Calculated properties

MgPd3Au [C2/c, #15] by r2SCAN -> shear modulus of elasticity 48 GPa, tensile modulus 129 GPa
VPO5 [P3m1, #156], NSP calculation by r2SCAN -> volume per atom 14.6 Å^3/atom; vs lab value: VPO5 (Pnma): volume 11.87 Å³/atom (diffraction)
Fe3GaAs2 [R-3m] by r2SCAN -> density 7.19 g/cc, decomposition energy (negative if stable) 228 meV per atom, crystal binding energy relative to isolated atoms 3.73 eV/atom, electronic density of states at the Fermi level N(EF) 0.49 per eV per atom
ZrNbTe5 [Cmcm], no spin by r²SCAN+rVV10 -> computed electronic band gap 0.00 eV
KBa3PbBi [Pmc21] by r²SCAN+rVV10 -> volume per atom 43.6 Å^3/atom
BaMgSbBr (001) surface [P4/nmm, #129] by r2SCAN (remark: may be polar) -> specific surface energy 1.02 J/m2
Bi [P-3m1, #164] by r²SCAN+rVV10 -> computed electronic band gap 0.00 eV; vs lab value: Bi (phase not stated): band gap 0.8 eV (monolayer, planar honeycomb bonded to SiC(0001), topologically nontrivial gap)
Zn4CO [P1, #1] by r2SCAN -> density 5.93 g/cc, decomposition energy (negative if stable) 96 meV per atom, crystal binding energy relative to isolated atoms 3.17 eV/atom, electronic density of states at the Fermi level N(EF) 0.13 per eV per atom
MoO3 [Im-3], no spin by r²SCAN+U -> computed minimum direct band gap 0.81 eV; vs lab value: MoO3 (orthorhombic alpha-MoO3, Pnma): smallest direct gap 3.2 eV (nanostructure, diffuse reflectance spectroscopy)
Sr2AgHgSnBi [P3m1, #156] by r²SCAN+rVV10 -> bulk elastic modulus 41 GPa
Fe2O(SO4)2 [C2/m, #12] by r²SCAN+U+rVV10 -> computed minimum direct band gap 2.70 eV
Nb4Si [R-3, #148] by r2SCAN -> volume per atom 16.9 Å^3/atom
La3MoS6 [P2_1/c, #14] by r²SCAN+rVV10 -> volume per atom 22.9 Å^3/atom
GaSnO2 [R-3m, #166] by r2SCAN -> bulk elastic modulus 147 GPa
CdMnGeO4 [Pnma, #62] by HSE06 -> B (HSE06) 120 GPa, shear modulus (HSE06) 37 GPa, E (HSE06) 102 GPa
Ag2SeO3 [P2_1/c, #14] by HSE06 -> computed minimum direct band gap 3.48 eV, density 6.13 g/cc, decomposition energy (negative if stable) -40 meV per atom; vs lab value: density 5.93 g/cm³ (298 K)
BaCoZnAs2 [I-4m2, #119], double counting: fixed, bands: r2scan, kelvin: 600 by r²SCAN+DMFT at 600 K with a fixed double counting, paramagnetic -> DMFT spectral gap in the paramagnetic state 0.0 eV, max. long-lived local moment mz (DMFT, PM phase) 0.53 μ_B, largest instantaneous local magnetic moment along one axis from DMFT 1.51 μ_B
Ag3GaSnO5 [Cmc2_1, #36] by r²SCAN+rVV10 -> volume per atom 13.3 Å^3/atom
CuAuCrO5 [I4/mmm, #139] by r²SCAN+U -> formation energy -0.83 eV/atom
ilmenite-type CuVO3 [R-3, #148] by r2SCAN -> density 5.47 g/cc, crystal binding energy relative to isolated atoms 5.33 eV/atom
SrZn2N2 [P-3m1, #164] by r2SCAN -> bulk elastic modulus 122 GPa
Mn4Ni3Cu9 [P4/mmm] by r2SCAN -> density 8.44 g/cc, decomposition energy (negative if stable) 49 meV per atom, crystal binding energy relative to isolated atoms 3.94 eV/atom, electronic density of states at the Fermi level N(EF) 0.44 per eV per atom
CoGa4Al [I4/mcm, #140] by r²SCAN+DMFT at 600 K with a fixed double counting -> relative DMFT spectral weight of the magnetic ions at the poorer gap edge (taken as 0 for no gap or a gap set by a wide band) 0.00 %
Bi2NbO5 [Immm, #71] by r²SCAN+rVV10 -> formation energy -1.84 eV/atom